Compound	Symmetry	System	experiment	Theory	Remark	Result
In7AlAs8	R3m	neutral As vacancy (site 7 of 8), 48-atom cell	-	HSEsol	doubtful	cell spin magnetic moment 1 Bohr magnetons
cubic Pt2ScY	Fm-3m, No. 225	(110) surface, 4.8 Å film	-	HSEsol	-	computed E_g 0.00 eV
monoclinic Cd6S4TeSe	C2, No. 5	-	-	HSE06	doubtful: it includes the strain energy of another functional's geometry	formation energy referenced to the C2/c phases of Cd3S2Se and Cd3S2Te 2.255 meV per atom
chalcopyrite cadmium germanium arsenide	-	Al substitutional on Ge (AlGe), 1 in 10	-	rev-vdW-DF2	-	substitutional energy -0.48 eV
PbSn2Se2Te	P3m1	(11-20) surface, 6.5 Å film	-	HSE06	-	computed E_g 0.86 eV
wurtzite BeO	P63mc	-	volume 6.90 Å³/atom (diffraction)	MS2	-	atomic volume 6.8 Å³ per atom
cubic Laves phase Fe2Yb	-	neutral Yb monovacancy (VYb), 24-atom cell	-	optB88-vdW	doubtful	density of states N(E) averaged over approximately E_F ± 0.4 eV 1.307 states/eV per atom
Fe2Pt3	Fdd2	(010) surface, 6.5 Å film	-	r2SCAN	-	E_vac − E_F 4.75 eV
cubic Bi2Mg6N	Fm-3m, No. 225	-	-	HSE06	-	ΔE_f -0.35 eV per atom
rhombohedral Mo3AsP2	R32, No. 155	-	-	PBEsol	-	atomic volume 14.7 Å³ per atom
tetragonal Al2CoIr	P4/mmm, No. 123	-	-	PBEsol+DMFT	-	computed E_g 0.00 eV
tetragonal RuMnYC2	I-4m2, No. 119	neutral Mn monovacancy (VMn), 25-atom cell, from the pure elements	-	r2SCAN	doubtful: it relaxed to a cell whose proportions differ from the given one's by over 8%	formation energy E_f 0.01 eV
monoclinic Ga2B3N5	Cm, No. 8	neutral N monovacancy (VN) (site 5 of 5), 30-atom cell	-	DD-PBE0	doubtful: a hybrid seldom loses a moment, so this one has probably kept a false state from its start	computed largest spacing between adjacent energy levels near the Fermi level 2.390 eV; computed HOMO-LUMO energy gap ΔE_HL 0.000 eV; cell spin magnetic moment 0.000 Bohr magnetons; maximum atom-resolved spin moment 0.000 Bohr magnetons
monoclinic Zr2Hf3S4Se6	Cm, No. 8	two-dimensional crystal, 2 layers	-	r2SCAN+D3(BJ)	doubtful	IP 6.10 eV
monoclinic Zn4Cd2Mg6Te9S3	Pm, No. 6	-	-	PBEsol	-	mass per unit volume 4.484 g/cc; mean distance to the closest neighbouring atom 2.580 Å; a 7.476 Å; lattice parameter b 4.336 Å; unit-cell parameter c 21.58 Å; conventional unit-cell parameter β 96.48 degrees
tetragonal GaAuMg2Sr	I4mm, No. 107	(100) surface, 8.9 Å film	-	PBEsol	-	density of states N(E) averaged over approximately E_F ± 0.2 eV 0.679 states/eV per atom
PtNi7Ge5Si3	Pm	Fe substituting for Ni (site 2 of 7), 1 in 14	-	r2SCAN	-	substitutional energy 0.81 eV
monoclinic Cu4Pd	C2/m, No. 12	Au substitutional on Pd (AuPd), 1 in 6	-	optB86b-vdW	doubtful: it includes the strain energy of another functional's geometry	substitutional energy 0.24 eV
tetragonal NiNdSb2	P4/nmm, No. 129	-	-	MACE-MPA-0 (machine-learned potential)	-	atomic volume 23.9 Å³ per atom
monoclinic Al2GaP2Sb	Cm, No. 8	neutral P antisite on the Sb site (PSb), 54-atom cell	-	HISS	-	computed largest spacing between adjacent energy levels near the Fermi level 1.911 eV; computed HOMO-LUMO energy gap ΔE_HL 1.911 eV
tetragonal Cr5V3	P4/mmm, No. 123	neutral Cr monovacancy (v_Cr) (next to 8 V), 32-atom cell, Cr-rich	-	r2SCAN+rVV10	-	formation energy E_f 2.81 eV
cubic Al2Mo3C	P4132, No. 213	-	-	PBEsol+SOC	-	density of states N(E) averaged over approximately E_F ± 0.4 eV 0.662 states/eV per atom
rhombohedral Al4ZnAs4Se	R3m, No. 160	-	-	HSE06	-	computed E_g 2.14 eV
tetragonal PdPt2Fe3	P4/mmm, No. 123	-	-	HSE06	-	computed E_g 0.00 eV
2H delafossite CuYO2	-	(11-20) surface, 8.8 Å film	-	HSE06	-	mean distance to the closest neighbouring atom 1.907 Å; slab thickness between the outermost nuclei 6.863 Å; min. internuclear distance 1.800 Å
ZnSb2Te	R3m	Br substituting for Te, 1 in 7	-	HSE06+D3(BJ)	doubtful: it includes the strain energy of another functional's geometry	substitutional energy -0.15 eV
tetragonal AgSrO2	P4/mmm, No. 123	neutral O monovacancy (VO), 32-atom cell, from the pure elements	-	MS-B86bl	doubtful: it includes the strain energy of another functional's geometry	formation energy E_f 1.56 eV
monoclinic Hf3Sc2YN6	C2/m, No. 12	(010) surface, 4.8 Å film	-	r2SCAN	-	density of states N(E) averaged over approximately E_F ± 0.2 eV 0.496 states/eV per atom
rhombohedral Ti8C5	R-3m, No. 166	-	-	WC	-	density of states N(E) averaged over approximately E_F ± 0.4 eV 0.516 states/eV per atom
tetragonal Ga2PdRhLa	I-4m2, No. 119	-	-	r2SCAN+SOC	-	density of states N(E) averaged over approximately E_F ± 0.4 eV 0.589 states/eV per atom
LaFe2AsN	Cmcm	-	-	MACE-MPA-0 (machine-learned potential)	-	atomic volume 14.5 Å³ per atom
monoclinic molybdenum trioxide	Cc, No. 9	-	MoO3 (Pnma): volume 12.69 Å³/atom (diffraction)	r2SCAN	doubtful	atomic volume 13.4 Å³ per atom